Simulation summary

Ga2AlP2N in I-4m2 by PET-OMat-S (machine-learned potential) => volume 17.5 Å³/atom
zinc silicon nitride in P3m1, at 1.5 GPa by LDA => hole mass (harmonic mean over directions) 0.702 m_e
cesium nitride (CsN2) in I4/mmm, on the lattice of CsO2 by PBEsol => resistivity times mean free path, ρλ (in the basal plane) 21.36 10⁻¹⁶ Ω m², resistivity times mean free path, ρλ (along c) 11.46 10⁻¹⁶ Ω m²
Al2AsSb in P-4m2, +2% biaxial strain in the (001) plane, other dimensions held by PET-OMat-S (machine-learned potential) => lowest optical phonon at the zone centre (negative if imaginary) 82.08 cm⁻¹
aluminium arsenide, at 2 GPa by LDA => calculated band gap 1.32 eV [experimental value: AlAs (F-43m) at ambient pressure: band gap 2.16 eV]
intermetallic CuIr in P4/mmm by vdW-DF-cx => density of states within about 0.2 eV of the Fermi level 1.531 states/eV per atom, Drude plasma energy (mean over directions) 7.516 eV, Drude plasma energy (in the basal plane) 8.117 eV, Drude plasma energy (along c) 6.139 eV, resistivity times mean free path, ρλ (mean over directions) 4.395 10⁻¹⁶ Ω m², resistivity times mean free path, ρλ (in the basal plane) 4.010 10⁻¹⁶ Ω m²
titanium tantalum silicide (TiTaSi2) in P4/mmm, on the lattice of TiTaAl2 by LDA => calculated band gap 0.00 eV
Hf2TiN3 in P-3m1 by PBEsol => density 11.56 g/cm³, mean distance to the nearest neighbour 2.191 Å, lattice constant a 3.126 Å, lattice constant c 7.581 Å, mean distance from the Ti site to its 6 nearest neighbours 2.164 Å
magnesium lead sulfide (MgPb3S4) in Pm-3m by PBE => density of states within about 0.4 eV of the Fermi level 0.029 states/eV per atom
intermetallic NiWMoAl in F-43m by r2SCAN (remark: doubtful: a missing or small moment may come from starting with too little spin, or none) => resistivity at 300 K 25.7 μΩ cm
intermetallic Li3Ga2 in R-3m by SCAN => density of states within about 0.2 eV of the Fermi level 0.175 states/eV per atom
Cd2STe in R-3m by PBEsol => elastic constant C13 52.08 GPa, elastic constant C33 100.2 GPa, elastic constant C44 32.57 GPa, Poisson's ratio (Hill average) 0.328, longitudinal speed of sound in a polycrystal 3.867 km/s, transverse speed of sound in a polycrystal 1.957 km/s
orthorhombic osmium diboride in Pmmn, +1.2% biaxial strain in the (010) plane by MACE-MPA-0 (machine-learned potential) => energy relative to the unstrained cell 4.553 meV/atom, mean in-plane stress, positive in tension 6.612 GPa
CsCl-type LuAu by PBE+D3(BJ) => density of states within about 0.2 eV of the Fermi level 0.482 states/eV per atom, mean Fermi velocity 7.117 10⁵ m/s
Li4HCl3 in Pm-3m by r²SCAN+rVV10 => electron effective mass 0.52 m_e
strontium magnesium nitride (SrMg2N2) in P-3m1, -0.8% biaxial strain in the (0001) plane by r2SCAN => calculated band gap 2.41 eV
rock-salt sodium bromide in Fm-3m by GW (G0W0 from PBE) => calculated smallest direct gap 6.834 eV [experimental value: band gap 7.5 eV (NaCl structure)]
TiTaNbC3 in I4mm by r2SCAN => formation energy -0.87 eV/atom
barium difluoride in Fm-3m, on the lattice of PbF2 by optB88-vdW => hole mass (harmonic mean over directions) 3.373 m_e
antifluorite disodium selenide, at 1 GPa by TASK => hole mass (harmonic mean over directions) 1.234 m_e
SiSn in P6_3mc by GFN1-xTB (tight binding) => volume 27.5 Å³/atom
α-aluminium trifluoride, on the lattice of GaF3 by PBE (remark: doubtful) => hole mass (harmonic mean over directions) 2.417 m_e
wurtzite boron monophosphide by PBEsol => bulk modulus 170 GPa [experimental value: BP (zinc blende, F-43m): bulk modulus 173 GPa (elastic measurements)]
SrZnPF in P4/nmm by PBEsol (remark: doubtful) => hole mass (harmonic mean over directions) 0.423 m_e